First-principles data

* monoclinic LaY7O12 in C2/c: DFT (r2SCAN) shear modulus 62 GPa, Young's modulus 163 GPa
* orthorhombic Zr3RhS in Cmcm, (011) surface plane: DFT (r2SCAN) surface energy 1.64 J/m²
* Ba3SnO4 in Pnma: hybrid DFT (HSE06) theoretical band gap 3.55 eV
* YAgS2 in R3m, (11-20) surface: DFT (r2SCAN) adsorption energy of whole H2 in r2SCAN -0.18 eV
* tetragonal MgBeSe2 in I-42d, substitutional Li impurity at the Mg site: r²SCAN, against HSE06's band edges defect's acceptor level, above the valence-band top 0.72 eV, defect's deepest level, from the nearer band edge 0.72 eV
* monoclinic Ca5VO6 in C2/m: DFT (r2SCAN) volume 13.0 Å³ per atom
* cubic ZrNi4Sn in F-43m, (100) surface plane: DFT (r2SCAN) (remark: on (100), with the saddle 0.71 eV below the gas) barrier to splitting gaseous CO2 in r2SCAN 0.00 eV
* monoclinic Sc5Se5S2 in C2/m: DFT (r2SCAN) density 4.44 g/cm³, energy above competing phases 74 meV/atom, cohesive energy 5.19 eV/atom, states at Fermi level 0.20 per eV per atom
* cubic Mg6TiO8 in Fm-3m: DFT (r2SCAN) volume 10.0 Å³ per atom
* tetragonal CaCu2O2 in I41/amd: a hybrid's calculation of manganese's light (HSE06 ΔSCF on r²SCAN+U's structure, scaled to measurement) energy of Mn²⁺'s emission 1.547 eV
* SrCa5O6 in C2/m: DFT (r2SCAN) formation energy -3.17 eV per atom
* hexagonal RbAg3Al2 in P6/mmm: DFT (r2SCAN) density 5.85 g/cm³, energy above competing phases 127 meV/atom, cohesive energy 2.73 eV/atom, states at Fermi level 0.34 per eV per atom
* orthorhombic Fe5AlSi4 in P212121: DFT (r2SCAN) shear modulus 113 GPa, Young's modulus 285 GPa
* trigonal CaSnTeO6 in P312: DFT (r2SCAN) shear modulus 55 GPa, Young's modulus 141 GPa
* rhombohedral ordered Nd2Zr1.5Ti0.5O7 in R-3m: DFT (r2SCAN) (remark: 4f moments left out) net magnetic moment 0.00 μB per atom
* LaNi2P2 in I4/mmm: DFT (r2SCAN) formation energy -1.06 eV per atom
* YRuO3 in Pnma, (210) surface: DFT (r2SCAN) surface energy 1.64 J/m²
* BaZr4S8 in R-3m: DFT (r2SCAN) shear modulus 26 GPa, Young's modulus 64 GPa
* In2S5 in C2/m: r²SCAN+rVV10 bulk modulus 23 GPa
* cubic ordered Mg0.75Zn0.25Te in P-43m, interstitial Ni: DFT (r2SCAN) binding energy of one added Ni atom -1.76 eV, volume that one added Ni atom takes up 3.3 Å³, change of the cell's net moment with one Ni atom added 0.00 μB
* Hf3Te2 in I4/mmm: rev-vdW-DF2 formation energy -0.60 eV per atom
* monoclinic ZrNbTe4 in C2/m: DFT (r2SCAN) (remark: the magnetic order is undecided) largest atomic moment 0.26 μB, magnetisation 0.00 T, size of the spin polarisation at Fermi level 0.00 %, lead of parallel spins over the best other order -1 meV per magnetic atom
* orthorhombic Cs2GaF5 in Pnma: r²SCAN+rVV10 volume 17.8 Å³ per atom
* CaMnGeO4 in Pnma: r²SCAN+U largest atomic moment 4.28 μB, magnetisation 0.00 T, lead of parallel spins over the best other order -4 meV per magnetic atom
* trigonal NaPd2S3 in P-3m1: DFT (r2SCAN) bulk modulus 35 GPa
* rhombohedral Mn4Co3 in R-3, (3-2-12) surface plane: DFT (r2SCAN) surface energy 2.34 J/m²
* monoclinic ordered BeSnAs1.5P0.5 in C2: r²SCAN+rVV10 bulk modulus 73 GPa
* cubic Zr4Co3Ni in Im-3m, (110) surface plane: DFT (r2SCAN) surface energy 1.85 J/m²
* orthorhombic ordered Sc0.5In0.5N in Pmc21: HSE06 with spin-orbit coupling where it matters, over all directions mean electron effective mass 0.34 electron masses
* Ta2VO6 in P42/mnm: r²SCAN+U density 8.09 g/cm³, energy above competing phases -60 meV/atom
* Ag24VSb7S32 in Cm: r²SCANh formation energy -0.25 eV per atom
* rhombohedral ordered Ba0.5Sr0.5O in R-3m, (10-14) surface plane: r²SCAN+rVV10 surface energy 0.61 J/m²